DFT results

Formula; Space group; System; Theory; Remark; Result; measured
LaCo2GeSi; I4mm; -; DFT-PBEsol; -; volume 16.0 Å³ per atom; -
PtAuIn; #74; -; DFT-HSE06; -; energy of formation -0.41 eV per atom; -
MgTe; #216; -; WC; -; volume 33.4 Å³ per atom; MgTe (P63mc): volume = 33.00 Å³/atom (diffraction)
CsK₂Tl₃I₆; #8; -; SG4; -; energy of mixing from KTlI2 and CsTlI2 in the R3m structure 2.760 meV/atom; -
InSiS₃; #162; -; r2SCAN+D4; without LO-TO splitting; top optical phonon 590 cm⁻¹; -
CaAuAg; #44; -; DFT-HSE06; -; bulk modulus 58 GPa; -
LiAlC; #216; -; PET-OMat-S+D3(BJ) (machine-learned potential); -; volume 9.5 Å³ per atom; -
PdAuIn₂; #123; pressurized to 10 GPa; DFT-r2SCAN; -; lowest optical phonon at the zone centre (negative if imaginary) 72.23 cm⁻¹; -
AlB₅N₆; #156; pressurized to 10 GPa; GFN1-xTB (tight binding); -; volume 6.6 Å³ per atom; -
YIr₂GeP; #107; -; DFT-r2SCAN; -; resistivity at 300 K 25.4 μΩ cm; -
LuScGe₂O₇; #5; -; DFT-r2SCAN; without LO-TO splitting; top optical phonon 949 cm⁻¹; -
ordered Ba₀.₅Sr₀.₅GeO₃; #225; -; DFT (LDA); -; volume 11.3 Å³ per atom; -
rhombohedral LaAlO₃; #167; -; DFT-PBEsol; without LO-TO splitting; top optical phonon 752 cm⁻¹; -
CaLaCd₂Si₂; #44; -; AM05; doubtful: it relaxed to a cell whose proportions differ from the given one's by over 8%; energy of formation -0.44 eV per atom; -
BaLaS₂F; #129; -; r2SCAN+SOC; -; volume 26.2 Å³ per atom; -
MgTaF6; Fm-3m; -; DFT-PBEsol; -; "density of states within about 0.2 eV of the Fermi level 1.650 states/eV per atom; shear modulus (Hill average) 32.04 GPa; Young's modulus (Hill average) 84.81 GPa; elastic constant C11 197.3 GPa; elastic constant C12 21.43 GPa; elastic constant C44 13.70 GPa"; -